| compound | symmetry | case | observed | method | remark | result |
|---|---|---|---|---|---|---|
| Ta2WC3 | I4/mmm | - | - | DFT (r2SCAN) | - | theoretical energy gap 0.0 eV |
| Sr2PtZn(010) surface | Amm2 | 4.4 Å thick film | - | r2SCAN-L | doubtful | density of states within about 0.2 eV of the Fermi energy 0.518 states/eV per atom |
| Cd3HgS2Te2(11-20) surface | P3m1 | 8.7 Å thick film | - | hybrid DFT (HSE06) | - | γ_surf 0.1 J/m^2 |
| MgYNi2Ga2(11-20) surface | P-3m1 | 4.2 Å thick film | - | PBEsol+DMFT | - | highest long-lived on-site d-electron moment in the paramagnetic (PM) phase 0.040 μ_B; largest unscreened (instantaneous) d-shell local moment 0.951 μ_B; mass enhancement m*/m 1.101 |
| NiAlGe | F-43m | Pd-for-Ni substitution, substitution level 1/8 | - | hybrid DFT (HSE06) | - | density of states within about 0.4 eV of the Fermi energy 0.260 states/eV per atom |
| KBaSb(11-20) surface | P63/mmc | 6.0 Å thick film | - | DFT (r2SCAN) | - | electron affinity (EA) 2.1 eV |
| CuNiSbS3(001) surface | P212121 | 12.1 Å thick film | - | DFT (PBEsol) | - | ionization potential 5.1 eV |
| PtGeTe | P213 | neutral Ge interstitial, 24-atom cell, from the pure elements | - | r2SCAN+SOC | doubtful: it includes the strain energy of another functional's geometry | ΔE_f 3.6 eV |
| Mg2LaSnGe | - | (100)-oriented film, roughly 9 Å in thickness, outermost Mg sites occupied by Al | - | hybrid DFT (HSE06) | - | vacuum work function 3.3 eV |
| CaAu6Zn6 | C2/m | neutral Au vacancy (site 1 of 3), 26-atom cell, from the pure elements | - | hybrid DFT (HSE06) | doubtful: it includes the strain energy of another functional's geometry | ΔE_f 1.0 eV |
| Fe2Ni5 | R-3m | - | - | EAM (force field) | without LO-TO splitting | top zone-centre optical mode 306 cm⁻¹ |
| HgZnS2 | - | (100)-oriented film, approximately 10 Å thick, indexed in the ordered unit cell, with Se on the outermost S sites | - | PBEsol+D3 | - | ionization potential 5.7 eV |
| Li3LuBr6 | C2 | neutral Li vacancy defect (site 3 of 3), 30-atom supercell, referenced to the pure elements | - | DFT (PBEsol) | - | ΔE_f 4.0 eV |
| Au8Cu(001) surface | I4/mmm | 5.9 Å thick film | - | r2SCAN+D3(BJ) | doubtful | density of states within about 0.2 eV of the Fermi energy 0.354 states/eV per atom |
| CuP2BiSe6 | R-3 | sheet, 1 layer | bulk CuP2BiSe6 (P-31c): band gap = 1.2 eV (powder, 295 K, diffuse reflectance) | r2SCAN+rVV10 | - | theoretical energy gap 1.8 eV |
| Zr5Al3(101) surface | I4/mcm | 7.2 Å thick film | - | hybrid DFT (HSE06) | - | density of states within about 0.2 eV of the Fermi energy 0.828 states/eV per atom |